Simulation summary

Crystal; Space group; Case; expt.; Method; Remark; Result
BaP3; No. 14; -; -; SevenNet-0 (machine-learned potential); -; E_form -0.7 eV/atom
CaHf3O9Pb2; No. 65; -; -; r²SCAN; -; cell volume per atom 14 Å^3/atom
half-Heusler GePtTi; -; under uniaxial strain of +1.5% in the [110] direction, other dimensions fixed; -; TASK; -; calculated lowest direct bandgap 2.037 eV
Br3Cs2IMg; No. 71; P = 1.5 GPa; -; MGGAC; -; "photon energy at which the absorption coefficient reaches 10 μm⁻¹ 6.359 eV; reflectivity at 589 nm 7.328 %; index of refraction n for 589 nm light 1.742; extinction coefficient k at 589 nm 0.000; index of refraction n for 193 nm light 2.309; extinction coefficient k at 193 nm 0.177"
Mo3W4; No. 139; uniaxial strain ε = -1% along [110]; -; r²SCAN; doubtful; D(E) averaged from about 0.2 eV below to about 0.2 eV above EF 0.443 states/eV per atom
As4Ti; No. 65; -; -; r2SCAN+D3(BJ); -; compression modulus 88 GPa
CuAu-ordered copper gallium sulfide; No. 115; -; CuGaS2 (gallite, I-42d): density 4.35 g/cm³ (calculated from X-ray cell); r²SCAN; -; "ρ_calc 4.415 g/cm³; average distance from each atom to its closest neighbor 2.288 Å; lattice parameter along the a axis 3.717 Å; c-axis lattice parameter 5.374 Å; mean distance d_avg of the 4 nearest atoms from the Ga site 2.304 Å"
C28H24N2O4S4; P-1; at 1.5 GPa; -; r2SCAN+D3(BJ); without LO-TO splitting; highest optical phonon frequency at Γ 3243 1/cm
Cr8Hf2TaW; No. 115; -; -; r²SCAN; -; "D(E) averaged from about 0.4 eV below to about 0.4 eV above EF 0.793 states/eV per atom; arithmetic mean of the Voigt and Reuss shear moduli 86.73 GPa; modulus of elasticity (Hill average) 232.2 GPa; single-crystal elastic constant C11 360.2 GPa; single-crystal elastic constant C12 167.6 GPa; single-crystal elastic constant C13 190.9 GPa"
CaMnO2; Pmmn; at 2 GPa; -; OFR2; -; largest single-site spin moment (m_max) 4.462 μ_B
O6PbSnTi2; No. 38; uniaxial strain ε = -1% along [100]; -; HSE; doubtful; directional harmonic mean hole mass ⟨1/mh*⟩⁻¹ 0.640 m0
AgCuSe4Y2; No. 12; C2/m-ordered, unlike-pair fraction 0%; -; B3PW91; -; calculated bandgap 2.5 eV
ordered YSc0.5Al0.5N2; No. 47; -; -; PET-MAD-S 1.6 (machine-learned potential); without LO-TO splitting; highest optical phonon frequency at Γ 668 1/cm
MnPd4Sc5; No. 123; -; -; SevenNet-l3i5 (machine-learned potential); -; compression modulus 107 GPa
Al4Ni2PtTa; No. 160; -; -; r²SCAN; -; D(E) averaged from about 0.2 eV below to about 0.2 eV above EF 0.286 states/eV per atom
Co6TaTi; No. 25; -1% equibiaxial strain in (001); -; PET-OMat-S (machine-learned potential); -; "elastic strain energy 2.440 meV/atom; average in-plane stress (tensile positive) -3.429 GPa"
chalcopyrite copper aluminum diselenide; -; uniaxial strain ε = -0.5% along [001]; unstrained CuAlSe2 (I-42d): band gap 2.67 eV (295 K); r2SCAN0; doubtful: the differences between the cells may be largely numerical noise or rounding; calculated lowest direct bandgap 3.275 eV
CuO8W2Y; No. 2; -; CuO8W2Y (P1): volume 12.59 Å³/atom (diffraction); HSE; -; cell volume per atom 13 Å^3/atom
xenon tetrafluoride; No. 87; P = 8 GPa; -; r2SCAN+D3(BJ); -; cell volume per atom 12 Å^3/atom
GeNaP; No. 186; -; -; PET-MAD-S 1.6 (machine-learned potential); -; E_form -0.4 eV/atom
Pd2GaPb3; Fmm2; -; -; r²SCAN; -; "D(E) averaged from about 0.2 eV below to about 0.2 eV above EF 0.407 states/eV per atom; arithmetic mean of the Voigt and Reuss shear moduli 19.88 GPa; modulus of elasticity (Hill average) 54.67 GPa; Poisson's ratio (Voigt–Reuss–Hill average) 0.375; polycrystalline longitudinal sound velocity 2.949 km/s; speed of sound (shear waves, polycrystal) 1.320 km/s"
CuO6Pb2W; No. 12; -; -; HSE; -; calculated bandgap 2.2 eV
AgAu7CuSn3; No. 44; -; -; LDA; -; D(E) averaged from about 0.4 eV below to about 0.4 eV above EF 0.308 states/eV per atom
AuBa2Rh; No. 160; -; -; TM; -; D(E) averaged from about 0.2 eV below to about 0.2 eV above EF 0.864 states/eV per atom
F2FeSn2Te2; No. 115; -; -; r²SCAN; -; largest single-site spin moment (m_max) 3.265 μ_B
AgMnTe2Tl; No. 22; P = 1 GPa; -; GGA-PBEsol; -; net magnetic moment μ 0.0 μB/atom
MoO3-II; P21/m; -; MoO3 (α): band gap 3.0 eV (approximate, reported values vary from 2.7 to 3.2 eV); MVS; -; calculated bandgap 2.4 eV
Cu2GeTe3; Cc; -; -; GGA-PBEsol; -; cell volume per atom 26 Å^3/atom
Ge2H2S3; No. 148; -1.5% equibiaxial strain in (0001); -; r2SCAN+D3(BJ); -; CBM effective mass 0.71 m0
MoReS2Te2; No. 8; -; -; r2SCAN+D3(BJ); -; cell volume per atom 22 Å^3/atom
C4H12Br4FeAs; No. 216; P = 1 GPa; -; HSE06+D3; -; calculated bandgap 3.1 eV
dibarium trisilicate; No. 4; (001) in-plane biaxial strain of +1.5%, no out-of-plane cell relaxation; -; TASK; -; CBM effective mass 0.51 m0